* Os$_{8}$Al (I4/mmm, tetragonal): DFT (r2SCAN) formation energy from the elements 0.49 eV per atom
* Pb$_{3}$Sn$_{2}$ZnS$_{6}$ (C2/m, monoclinic): hybrid DFT (HSE06) formation energy from the elements -0.49 eV per atom
* HfNi$_{3}$ (Pmmn, orthorhombic): r²SCAN+rVV10 formation energy from the elements -0.44 eV per atom [measured: HfNi3 (P63/mmc): formation enthalpy -200 kJ/mol]
* Hf$_{4}$Co$_{2}$NiPt (Pmm2, orthorhombic): GAM (remark: doubtful: it includes the strain energy of another functional's geometry) formation energy from the elements -0.30 eV per atom
* Pt$_{5}$AuP (P4/mmm, tetragonal): DFT (LDA) formation energy from the elements -0.16 eV per atom
* NbCo$_{4}$Pt (F-43m, cubic): MACE-MPA-0 (machine-learned potential) formation energy from the elements -0.21 eV per atom
* MnPt$_{3}$Pd (Imm2, orthorhombic): r²SCAN-L (remark: not the ground state; doubtful: it includes the strain energy of another functional's geometry) formation energy from the elements -0.22 eV per atom
* Ba$_{2}$In$_{6}$Cd (P-3m1, trigonal): DFT (r2SCAN) formation energy from the elements -0.46 eV per atom
* ordered Al$_{0.5}$Ga$_{0.5}$N (P3m1, trigonal), P3m1-ordered, unlike-pair fraction 38%: DFT (r2SCAN) formation energy from the elements -1.18 eV per atom
* TaCr$_{2}$InB$_{4}$ (Pmmm, orthorhombic): N12 formation energy from the elements -0.52 eV per atom
* MnFe$_{8}$Pd$_{2}$Ni (Pmm2, orthorhombic): DFT (r2SCAN) (remark: doubtful: it includes the strain energy of another functional's geometry) formation energy from the elements 0.09 eV per atom
* NbV$_{2}$Pb$_{6}$ (C222, orthorhombic): optB88-vdW (remark: doubtful: it includes the strain energy of another functional's geometry) formation energy from the elements 0.49 eV per atom
* BaPtGe$_{3}$ (I4mm, tetragonal): MACE-MPA-0 (machine-learned potential) formation energy from the elements -0.64 eV per atom
* GeCSi6 (Cmm2): PET-MAD-S 1.6 (machine-learned potential) formation energy from the elements 0.29 eV per atom
* B2 MgLa (Pm-3m): DFT (r2SCAN) formation energy from the elements -0.12 eV per atom [measured: formation enthalpy -24.3 kJ/mol (298 K)]
* Hf2InN (R-3m): WC (remark: doubtful: it includes the strain energy of another functional's geometry) formation energy from the elements -1.22 eV per atom
* C18H14O2Se2 (P-1): r²SCAN+rVV10 formation energy from the elements -0.03 eV per atom
* Cr$_{6}$WSi (Pm-3, cubic): DFT (r2SCAN) formation energy from the elements 0.19 eV per atom
* Zr$_{3}$Nb$_{2}$Se$_{10}$ (C2/m, monoclinic): r²SCAN+D3(BJ) formation energy from the elements -1.30 eV per atom
* TaPtS$_{2}$Se$_{2}$ (P2/m, monoclinic): rev-vdW-DF2 formation energy from the elements -0.58 eV per atom
* Pd2ZrPb3 (Fmm2): hybrid DFT (HSE06) formation energy from the elements -0.31 eV per atom
* LaNiSn$_{2}$ (Cmcm, orthorhombic): MACE-MPA-0 (machine-learned potential) formation energy from the elements -0.66 eV per atom
* PtAuIn$_{3}$ (P2/m, monoclinic): DFT (PBEsol) formation energy from the elements -0.33 eV per atom
* K$_{2}$LiYb$_{3}$S$_{6}$ (C2/m, monoclinic): DFT (r2SCAN) (remark: doubtful) formation energy from the elements -1.83 eV per atom